lithium hexahydridoplatinate(IV) (Fm-3m), -1% uniaxial strain along [110] by LDA → average volume per atom 8 Å^3/atom
EuAuBi (P6_3/mmc) by PBEsol → average volume per atom 27 Å^3/atom
Au2InO4 (I41/a) by MACE-MPA-0 (machine-learned potential) → average volume per atom 13 Å^3/atom
CuCr5Se8 (F-43m) by r2SCAN → average volume per atom 21 Å^3/atom
In3Al2N2As3 (R3m), +2.4% biaxial strain in the (0001) plane by SevenNet-0 (machine-learned potential) → average volume per atom 22 Å^3/atom
Cu3Au-type Pd3Sn, -1% biaxial strain in the (001) plane by vdW-DF-C09 → average volume per atom 16 Å^3/atom; vs experiment: unstrained Pd3Sn (Pm-3m): volume = 15.71 Å³/atom (diffraction)
TiTaCo3Ni (R3m) by r2SCAN (remark: doubtful) → average volume per atom 13 Å^3/atom
FeNbF6 (Fm-3m), at 4.5 GPa by PET-OMat-S (machine-learned potential) → average volume per atom 16 Å^3/atom; vs experiment: FeNbF6 (R-3) at ambient pressure: volume = 14.85 Å³/atom (diffraction)
InAt (Fm-3m) by WC → average volume per atom 40 Å^3/atom
Hf4ZrSnN8 (Amm2), -2.4% uniaxial strain along [010] by PBEsol → average volume per atom 12 Å^3/atom
NaAgZnSnS4 (I-4) by PET-OMAD-S (machine-learned potential) → average volume per atom 23 Å^3/atom
scandium monoantimonide (P4/mmm) by PBEsol → average volume per atom 22 Å^3/atom; vs experiment: ScSb (Fm-3m): volume = 25.05 Å³/atom (diffraction)